First-principles data

Within GGA-PBEsol, TaNbWMo in P4mm (remark: without LO-TO splitting) is found to have a highest phonon wavenumber at q = 0 (without LO–TO splitting) of 261 cm-1.
Within GGA-PBEsol, Ba2In2O5 in Ima2 (remark: without LO-TO splitting) is found to have a highest phonon wavenumber at q = 0 (without LO–TO splitting) of 627 cm-1.
Within MACE-MPA-0 (machine-learned potential), MgYCu4 in F-43m (remark: without LO-TO splitting) is found to have a highest phonon wavenumber at q = 0 (without LO–TO splitting) of 224 cm-1.
Within DFT-LDA, BiPO4 in I41/a is found to have an atomic volume of 11.3 Å³ per atom. In experiments on BiPO4 (P21/m), the volume is 13.44 Å³/atom (diffraction).
Within EV93, BaSrSbF in P4/nmm (cell parameters taken from BaSrBiF) (remark: doubtful) is found to have an orientationally averaged electronic relative permittivity εr,∞ of 6.401 and a long-wavelength index of refraction (isotropic average) of 2.530.
ordered In0.5Ga0.5N in P-4m2 (-2% (100) biaxial strain) was studied in TASK, where its computed bandgap equals 1.15 eV. Experimentally, In0.5Ga0.5N (alloy, wurtzite, P63mc) has a band gap of 1.75 eV (film, 295 K, optical absorption).
Within mBEEF, NbAu in Cmme is found to have an atomic volume of 17.1 Å³ per atom.
ZrPtGe in F-43m (at 1.5 GPa) was studied in HSE, where its computed bandgap equals 1.62 eV.
half-Heusler ScPtSn was studied in PET-OMAD-S (machine-learned potential), where its atomic volume equals 21.2 Å³ per atom. In experiments on ScPtSn (P-62c), the volume is 19.13 Å³/atom (diffraction).
Within GGA-PBEsol, BeGaB in F-43m is found to have an E_f of 0.15 eV/atom.
Within r²SCAN, Ag2CdSnS2Se2 in Fmm2 is found to have a computed lowest direct bandgap of 0.332 eV.
Within MACE-MPA-0 (machine-learned potential), Nb4WMo in P-3m1 is found to have an E_f of -0.05 eV/atom.
Within DFT-LDA, BeAg2I4 in I-42m (remark: doubtful: it includes the strain energy of another functional's geometry) is found to have an E_f of -0.59 eV/atom.
Sc4InAl3N8 in R3m was studied in r²SCAN (remark: doubtful), where its κL,c(300 K) equals 7.926 W m⁻¹ K⁻¹.
Mg2HfTiN4 in P2/m was studied in GGA-PBEsol, where its hole effective mass (harmonic mean over directions) equals 0.431 m₀, its isotropic shear modulus μ (Hill approximation) equals 150.3 GPa, its E_VRH equals 361.1 GPa, its Voigt-Reuss-Hill Poisson ratio ν_VRH equals 0.201 and its vL (polycrystal) equals 7.814 km/s.
Within r²SCAN, ordered Ga0.8In0.2N in Immm is found to have an E_f of -0.07 eV/atom.